Calculated properties

When Sr$_{2}$MgReSe$_{6}$ [Fm-3m, #225] is calculated with r2SCAN, the formation energy is -1.0 eV/atom.
When WMo$_{3}$S$_{7}$Te [P3m1, #156] is calculated with LDA, the calculated smallest direct gap is 1.123 eV.
When ordered CaCl$_{0.4}$Br$_{1.6}$ [P4/n, #85] is calculated with PBEsol, the elastic constant C33 is 50.33 GPa, the elastic constant C44 is 14.54 GPa, the Poisson's ratio (Hill average) is 0.288, the longitudinal speed of sound in a polycrystal is 3.807 km/s, the transverse speed of sound in a polycrystal is 2.078 km/s and the elastic Debye temperature is 231.4 K.
We ran PBE on ZnGeCl$_{6}$ [R-3, #148] (with the lattice vectors of ZnSnCl$_{6}$) (remark: without LO-TO splitting) and found that its highest zone-center phonon is 274 cm-1.
When PbGe$_{3}$ [P3m1, #156] (with the lattice vectors of SnGe$_{3}$) is calculated with LDA, the density of states within about 0.2 eV of the Fermi level is 0.168 states/eV per atom and the mean Fermi velocity is 4.630 10⁵ m/s.
We ran PET-OMat-S (machine-learned potential) on Ag2Mn2AsSb [P4mm] and found that its lowest optical phonon at the zone centre (negative if imaginary) is 49.47 cm⁻¹.
We ran r2SCAN on YAg [Pm-3m, #221] and found that its elastic constant C44 is 34.13 GPa, its Poisson's ratio (Hill average) is 0.326, its longitudinal speed of sound in a polycrystal is 4.000 km/s, its transverse speed of sound in a polycrystal is 2.034 km/s and its elastic Debye temperature is 235.9 K. Experiment gives it a C44 of 37.2 GPa (300 K, experiment quoted from Morris et al. 2004).
When Au3Ag2In2Si3 [Pm] is calculated with r2SCAN, the formation energy is 0.2 eV/atom.
We ran PBE on Cu2InGaO4 [P-3m1] (+2.4% biaxial strain in the (10-10) plane, other dimensions held) and found that its lowest optical phonon at the zone centre (negative if imaginary) is 49.81 cm⁻¹.
We ran PBEsol on ScBi$_{2}$GaO$_{6}$ [R-3, #148] and found that its lowest optical phonon at the zone centre (negative if imaginary) is 99.55 cm⁻¹, its mean electronic relative permittivity is 6.372, its long-wavelength refractive index (mean over directions) is 2.524 and its birefringence (extraordinary less ordinary index) is -0.206.
We ran LDA on AgCu [P3m1, #156] (-2.25% equibiaxial strain in (11-20)) and found that its volume is 13 Å³/atom.
We ran HSE06@PBE on InGaS2 [P-6m2] (+2.25% biaxial strain in the (0001) plane) and found that its calculated smallest direct gap is 1.345 eV.
When YScTa2O8 [P2] (+2% uniaxial strain along [010]) is calculated with PBE, the volume is 12 Å³/atom.
We ran HSEsol on SnSTe [P-6m2, #187] and found that its calculated band gap is 0.0 eV.
When Sc$_{2}$GaAlO$_{6}$ [R3, #146] is calculated with PBEsol, the hole mass (harmonic mean over directions) is 1.868 m_e.
When TiMoTe$_{4}$ [P2$_{1}$/m, #11] (+3% equibiaxial strain in (001)) is calculated with SCAN, the density of states within about 0.4 eV of the Fermi level is 0.403 states/eV per atom.
When 1T-TiSe$_{2}$ (-0.8% equibiaxial strain in (0001)) is calculated with rev-vdW-DF2 (remark: without LO-TO splitting), the highest zone-center phonon is 303 cm-1.
When Cd2SSe [P3m1] (-3% biaxial strain in the (0001) plane) is calculated with PBE, the lowest optical phonon at the zone centre (negative if imaginary) is 33.66 cm⁻¹.
When 1T-HfS2 [P-3m1] (+1.5% biaxial strain in the (0001) plane) is calculated with PBE+D3(BJ), the calculated smallest direct gap is 1.731 eV.
When ScSi$_{2}$NbO$_{8}$ [I-4m2, #119] is calculated with PBE, the hole mass (harmonic mean over directions) is 2.568 m_e.
We ran LDA on SnSSe [P3m1, #156] (with the lattice vectors of GeSSe) and found that its shear modulus (Hill average) is 35.50 GPa, its Young's modulus (Hill average) is 92.71 GPa, its elastic constant C11 is 206.1 GPa, its elastic constant C12 is 71.67 GPa and its elastic constant C13 is 39.43 GPa.
We ran r²SCAN+rVV10+SOC on rosiaite (PbSb$_{2}$O$_{6}$) and found that its electron effective mass is 0.41 m_e.
When Pt$_{3}$In$_{3}$Sn$_{2}$ [Pmm2, #25] (-0.5% equibiaxial strain in (100)) is calculated with PBE, the calculated band gap is 0.0 eV.
We ran LDA on ordered MnSe$_{0.5}$Te$_{0.5}$ [P4mm, #99] and found that its magnetic moment is 0.7 μB/atom.